Simulation summary

- Pd-Ni-Ag-In compound PdNi₂AgIn₂ [Cmmm, no. 65]: rMS-RPBEl volume 17.9 Å^3/atom
- CdIn₂GeSbAs₃ [Cm, no. 8], -0.75% [010] uniaxial strain: B3LYP+SOC volume 29.8 Å^3/atom
- CuAu-ordered silver indium disulfide: PET-OMat-S (machine-learned potential) volume 25.2 Å^3/atom; vs observed: AgInS2 (R-3m): volume = 19.76 Å³/atom (diffraction)
- hafnium tin oxide HfSnO₄ [I4̄m2, no. 119]: PBEsol volume 13.9 Å^3/atom
- LaSeF [P63mc]: SevenNet-0 (machine-learned potential) volume 25.2 Å^3/atom
- ordered Zn₀.₂₅Mg₀.₇₅S₀.₇₅Se₀.₂₅ [R3m, no. 160], +0.5% equibiaxial strain in (112̄0): PBEsol volume 22.6 Å^3/atom
- kesterite Cu2ZnGeS4 [I-4], +1.5% biaxial strain in the (110) plane: r2SCAN volume 18.9 Å^3/atom
- AlB2-type ScZn₂, -1% equibiaxial strain in (0001): LDA volume 15.6 Å^3/atom
- ordered AgAlS₀.₅TeSe₀.₅ [C2, no. 5]: r2SCAN volume 26.5 Å^3/atom
- ordered LiMg₀.₅Zn₀.₅As [P4̄m2, no. 115]: MACE-MPA-0 (machine-learned potential) volume 19.0 Å^3/atom
- tantalum nickel aluminum germanide Ta₂Ni₄Al₃Ge₃ [I4/mmm, no. 139]: SCAN+rVV10 volume 13.1 Å^3/atom
- ordered In₀.₂₅Al₀.₇₅Sb₀.₅P₀.₅ [P3m1, no. 156], +1.5% [11̄00] uniaxial strain: revTPSS volume 26.3 Å^3/atom
- vanadium boride VB₃ [C2/m, no. 12]: PBEsol volume 7.6 Å^3/atom
- ordered Hg₀.₂₅Cd₀.₇₅S₀.₅Se₀.₅ [R3m, no. 160]: HSE06 volume 21.8 Å^3/atom
- cesium potassium actinium telluride Cs₂KAc₃Te₆ [C2/m, no. 12]: r2SCAN volume 45.4 Å^3/atom
- Fe-Pt-Ni compound Fe₃PtNi₂ [Cmmm, no. 65]: PBEsol volume 11.7 Å^3/atom
- FeRu3Cu2Al6 [I4mm]: HSE06 volume 12.9 Å^3/atom
- hafnium zirconium aluminum nitride HfZr₅Al₃N₃ [Cm, no. 8]: GAM volume 16.1 Å^3/atom
- Ni-Cu-Al compound NiCuAl [Cmcm, no. 63], +1.2% equibiaxial strain in (010): PET-OMat-S (machine-learned potential) volume 12.1 Å^3/atom
- Sr-Ca-In-Bi compound SrCa₂In₃Bi₆ [C2/m, no. 12]: HSE06 volume 30.0 Å^3/atom
- iron aluminum silicide Fe₃AlSi₂ [P4/mmm, no. 123]: r2SCAN volume 10.5 Å^3/atom
- ZnTl₂SiSe₄ [I4̄2m, no. 121]: SOGGA11 (remark: doubtful: it relaxed to a cell whose proportions differ from the given one's by over 8%) volume 37.1 Å^3/atom
- ordered Sn₀.₅Si₀.₅O₂ [I4̄, no. 82]: HSE06 volume 18.4 Å^3/atom
- ordered In₀.₇₅Ga₀.₂₅P₀.₇₅Sb₀.₂₅ [Pmm2, no. 25]: LDA volume 25.4 Å^3/atom